First-principles data

1. cesium magnesium iodide (P6₃/mmc): PBEsol computed smallest direct gap 3.048 eV; vs observed: band gap = 4.8 eV (CsNiCl3 type, approximate value)
2. NiMn2Se4 (Fd-3m), +1.5% uniaxial strain along [001]: LDA (remark: doubtful) computed band gap 0.0 eV
3. lithium iron phosphate (Fdd2): PBE volume 11 Å³/atom; vs observed: LiFePO4 (Pnma): volume = 10.39 Å³/atom (293 K, diffraction)
4. PZT 50/50 (P4mm): PBE hole mass (harmonic mean over directions) 0.572 m_e
5. gallium(II) sulfide, 2D slab: PBE electron affinity 3.9 eV
6. Ti₂SnBaO₆ (Amm2): HSE06 computed smallest direct gap 3.064 eV
7. 2H-copper aluminum oxide (P6₃/mmc): PBEsol (remark: without LO-TO splitting) top optical phonon 835 cm-1; vs observed: CuAlO2 (delafossite, R-3m): highest zone-centre phonon = 767 cm⁻¹ (powder, Raman spectroscopy)
8. GaScTe₂H₂ (Pmm2): PBE volume 19 Å³/atom